Calculated properties

HSE06 hybrid DFT run on Mn4WTi5 in #123, at 8 GPa finished: cell volume per atom = 13 Å3/atom
DFT (PBEsol) run on CsRb3Pb2Sn2 in Pm finished: cell volume per atom = 42 Å3/atom
r2SCAN meta-GGA run on Al7Ni in #139 finished: cell volume per atom = 15 Å3/atom
MACE-MPA-0 (machine-learned potential) run on Pd2LaGeSb in #129 finished: cell volume per atom = 21 Å3/atom
DFT (PBEsol) run on FeY8 in #189 finished: cell volume per atom = 28 Å3/atom
DFT (PBEsol) run on SnCd2GeP4 in #40 finished: cell volume per atom = 24 Å3/atom
HSE06 hybrid DFT run on GaSiO3 in #162 finished: cell volume per atom = 11 Å3/atom
DFT (PBEsol) run on AlGa3N2As2 in #6 finished: cell volume per atom = 16 Å3/atom
DFT-LDA run on C18H10Br2N2O4 in #14, at 2 GPa finished: cell volume per atom = 10 Å3/atom; vs observed: C18H10Br2N2O4 (P21/c) at ambient pressure: volume 11.16 Å³/atom (300 K, diffraction)
DFT (PBEsol) run on InAu2Mn in #47 finished: cell volume per atom = 17 Å3/atom
PET-OMat-S (machine-learned potential) run on VLuNO in #123, +4.5% biaxial strain in the (001) plane finished: cell volume per atom = 13 Å3/atom
r2SCAN+rVV10 run on Fe5ZrTi4 in #123, at 6 GPa finished: cell volume per atom = 13 Å3/atom
r2SCAN meta-GGA run on Pb5S2SeTe2 in #107 finished: cell volume per atom = 31 Å3/atom
r2SCAN meta-GGA run on Al2YLaO6 in #44, at 6 GPa finished: cell volume per atom = 10 Å3/atom
r2SCAN+D3(BJ) run on rhombohedral Bi2Se3 in #166, +1.5% uniaxial strain along [1-100] finished: cell volume per atom = 29 Å3/atom; vs observed: unstrained Bi2Se3 (R-3m): volume 28.38 Å³/atom (diffraction)
DFT (PBEsol) run on Al2CoCu2Nb in #51, -2% uniaxial strain along [010] finished: cell volume per atom = 13 Å3/atom
DFT (PBEsol) run on Ni3Pt5 in #123, spins ferromagnetic finished: cell volume per atom = 13 Å3/atom
rev-vdW-DF2 run on WO2 in #15 finished: cell volume per atom = 11 Å3/atom; vs observed: WO2 (P21/c): volume 11.09 Å³/atom (diffraction)
PET-OMAD-S (machine-learned potential) run on Ta4N5 in I4/m, -1% biaxial strain in the (100) plane finished: cell volume per atom = 11 Å3/atom
PET-MAD-S 1.6 (machine-learned potential) run on GaV3C in #63, at 1.5 GPa finished: cell volume per atom = 12 Å3/atom
DFT (PBEsol) run on Na5HF4 in #12, -0.5% biaxial strain in the (010) plane finished: cell volume per atom = 13 Å3/atom
rVV10 run on Sn3TaSSe7 in #156 finished: cell volume per atom = 26 Å3/atom
DFT (PBEsol) run on Al2RhFe in #123 finished: cell volume per atom = 12 Å3/atom
DFT (PBEsol) run on InGaPAs in #25, at 2 GPa finished: cell volume per atom = 23 Å3/atom
MACE-MPA-0 (machine-learned potential) run on GaIn4N4As in #119 finished: cell volume per atom = 17 Å3/atom
vdW-DF-C09 run on SnZrSe2S2 in #81, +1.6% biaxial strain in the (110) plane finished: cell volume per atom = 28 Å3/atom
r2SCAN+rVV10 run on AgNb3Ta2 in #65 finished: cell volume per atom = 18 Å3/atom
r2SCAN+SOC run on Ru3WCu2Ti2 in #99 finished: cell volume per atom = 14 Å3/atom
DFT (PBEsol) run on Ga6TeSSe in #8 finished: cell volume per atom = 21 Å3/atom
HSE06 hybrid DFT run on Sb3N5 in #15 finished: cell volume per atom = 17 Å3/atom
DFT (PBEsol) run on Cd3MgS3Te in Amm2 finished: cell volume per atom = 21 Å3/atom
PET-OMat-S (machine-learned potential) run on Ti3Mo2Cu in P4/mmm finished: cell volume per atom = 16 Å3/atom